Simulation summary

Task: estimate the r²SCAN result for C4N2H12Br (P21/c).
Answer: volume 9.2 Å³/atom
As measured, C4N2H12Br (P21/c) has a volume of 9.16 Å³/atom (100 K, diffraction).